DFT (r2SCAN) predicts that WAg intermetallic in Pm-3m (pressurized to 2 GPa) has a computed band gap of 0.00 eV.
DFT (PBE) gives KLuZr2O6 in Pmm2 a computed band gap of 3.64 eV.
hybrid DFT (HSE06) gives CuYS2 in Pnma a computed band gap of 1.96 eV.
LAK gives NaPt3Al intermetallic in P6/mmm a computed band gap of 0.00 eV.
GW (G0W0@PBE) predicts that rock salt sodium bromide has a computed band gap of 6.62 eV. Experimentally, it has a band gap of 7.1 eV.
hybrid DFT (HSE06) gives Ga7P2As5 in R3m (cell parameters taken from In7P2As5) a computed band gap of 0.00 eV.
HSE06@PBE gives InAlPAs in R3m ((0001)-plane biaxial strain: -2%) a computed band gap of 1.37 eV.
GW (G0W0@PBE) predicts that tungsten molybdenum selenide (WMoSe4) in P-6m2 ((0001)-plane biaxial strain: +2.4%, cell clamped out of plane) has a computed band gap of 1.15 eV. As measured, Mo0.5W0.5Se2 (monolayer, P63/mmc) has an optical gap of 1.65 eV (monolayer, 12 K, photoluminescence).